First-principles data

With PBEsol, we obtain for sinoite (disilicon dinitride oxide) (uniaxially strained by +3% along [010]) (remark: without LO-TO splitting) a highest Γ-point phonon frequency of 1066 cm^-1. Calculations on perovskite potassium trifluoromagnesate [Pm-3m, cubic] with MACE-MPA-0+D3(BJ) (machine-learned potential) (remark: without LO-TO splitting) yield a highest Γ-point phonon frequency of 464 cm^-1. In the lab, KMgF3 (Pm-3m) shows a highest zone-centre phonon of 498 cm⁻¹ (cubic perovskite, highest of three infrared-active f1u modes, infrared absorption). Calculations on antifluorite dicalcium germanide with PBEsol (remark: without LO-TO splitting) yield a highest Γ-point phonon frequency of 191 cm^-1. Calculations on BeZnS2 [R3m, rhombohedral] with PET-OMAD-S (machine-learned potential) (remark: without LO-TO splitting) yield a highest Γ-point phonon frequency of 578 cm^-1. With PBEsol, we obtain for Ti2TaRu3 [P4/mmm, tetragonal] (remark: without LO-TO splitting) a highest Γ-point phonon frequency of 313 cm^-1. Calculations on WVSi4 [P4/mmm, tetragonal] with PET-OMAD-S (machine-learned potential) (remark: without LO-TO splitting) yield a highest Γ-point phonon frequency of 422 cm^-1. Calculations on Nb2Hf2C3 [I4/mmm, tetragonal] with PBEsol (remark: without LO-TO splitting) yield a highest Γ-point phonon frequency of 706 cm^-1. Calculations on matlockite-type BaFI [P4/nmm, tetragonal] with PBEsol (remark: without LO-TO splitting) yield a highest Γ-point phonon frequency of 244 cm^-1. Calculations on SrBi2O6 [P-31m] with PBE (remark: without LO-TO splitting) yield a highest Γ-point phonon frequency of 524 cm^-1. Calculations on RhPtCu2 [P4/mmm, tetragonal] with PET-OMat-S (machine-learned potential) (remark: without LO-TO splitting) yield a highest Γ-point phonon frequency of 221 cm^-1. Calculations on elemental silicon-I (at p = 4 GPa) with PET-OMAD-S (machine-learned potential) (remark: without LO-TO splitting) yield a highest Γ-point phonon frequency of 528 cm^-1. Experiment gives Si (Fd-3m) at ambient pressure a highest zone-centre phonon of 520 cm⁻¹ (Raman scattering). Calculations on AuCuAl [F-43m, cubic] with SevenNet-0 (machine-learned potential) (remark: without LO-TO splitting) yield a highest Γ-point phonon frequency of 231 cm^-1. With PBEsol, we obtain for rock-salt potassium bromide (remark: without LO-TO splitting) a highest Γ-point phonon frequency of 113 cm^-1. In the lab, KBr (Fm-3m) shows a highest zone-centre phonon of 115 cm⁻¹ (film, far-infrared transmission). With PET-OMat-S (machine-learned potential), we obtain for hexagonal WC [P-6m2] (at 5 GPa) (remark: without LO-TO splitting) a highest Γ-point phonon frequency of 625 cm^-1. Calculations on thallium bismuth diselenide (TlBiSe2) [R-3m, rhombohedral] with PET-OMAD-S (machine-learned potential) (remark: without LO-TO splitting) yield a highest Γ-point phonon frequency of 144 cm^-1. With PBE, we obtain for D022 titanium trialuminide [I4/mmm, tetragonal] (remark: without LO-TO splitting) a highest Γ-point phonon frequency of 344 cm^-1.